Computed values

CrB-type yttrium monosilicide [Cmcm] / revPBE+D3 / mean atomic volume 21 A^3/atom
thorium disilicide [P6/mmm] / MS2 / mean atomic volume 20 A^3/atom [observed: volume 20.38 Å³/atom (diffraction)]
Tl6SI4 [P4/mnc] / DFT (PBE) / mean atomic volume 41 A^3/atom [observed: volume 36.69 Å³/atom (293 K, diffraction)]
B1 rubidium fluoride / PET-OMATPES (a learned potential that was trained on r2SCAN), at its own relaxed structure and not DFT's / mean atomic volume 22 A^3/atom [observed: volume 22.43 Å³/atom (diffraction)]
PtHg [P4/mmm] / DFT-LDA / mean atomic volume 17 A^3/atom [observed: volume 16.88 Å³/atom (diffraction)]
nantokite (cuprous chloride) / SCAN / mean atomic volume 19 A^3/atom [observed: volume 19.90 Å³/atom (diffraction)]
D022 vanadium trialuminide / DFT (PBE) / mean atomic volume 15 A^3/atom
metallic rhodium [Fm-3m] / B3LYP / mean atomic volume 14 A^3/atom [observed: volume 13.75 Å³/atom (diffraction)]